Computed values

crystal  symmetry  case  functional  theoretical band gap [eV]  lab value
Ag2ZnSiS4  Pc  -3% uniaxial strain along [001]  HSE  2.9  unstrained Ag2ZnSiS4 (monoclinic, Pc): band gap 3.28 eV (direct)
Ir4As4TeSe3  R3  -  TPSS  1.1  -
HfY2Mg3  P4/mmm  -  HISS+SOC  0.0  -
Al4Se3S3  Cm  +1% [001] uniaxial strain, lateral dimensions fixed  GW (G0W0 from r2SCAN)  2.7  -
Ga2Rb2SiGe  P-6m2  ε_biax = +2% in the (0001) plane  BEEF-vdW  0.0  -
Al2RuSc3  P4/mmm  -  r²SCAN  0.0  -
AgScO2  P6_3/mmc  at 8 GPa  mTASK  3.1  AgScO2 (R-3m) at ambient pressure: optical gap 3.8 eV (powder, diffuse reflectance)
PtPdTiTe3Se3  R3  -  vdW-DF-cx  0.2  -
GaCuPdMg  F-43m  -  HSE12s  0.0  -
ScCu2Sn3  P6/mmm  -  GGA-PBEsol  0.0  -
InTi2N  R3m  -  HSEsol  0.0  InTi2N (Cr2AlC type, P63/mmc): band gap 0 eV (a metal, no gap)
chalcopyrite TlCuTe2  -  ε_biax = -1.5% in the (001) plane  rMS-RPBEl  0.0  unstrained TlCuTe2 (phase not stated): band gap 0.9 eV
Pd2Ti2GeSi  R3m  ε_biax = +1.2% in the (0001) plane  HSEsol  0.9  -
Hf4Se4TeS3  P3m1  -  evGW0@PBEsol  1.1  -
ZrTl2F6  P-3m1  +3% equibiaxial strain in (0001), other strain components zero  HISS  6.5  -
GeO2  Pa-3  -  TASK  2.8  GeO2 (rutile, P42/mnm): band gap 4.6 eV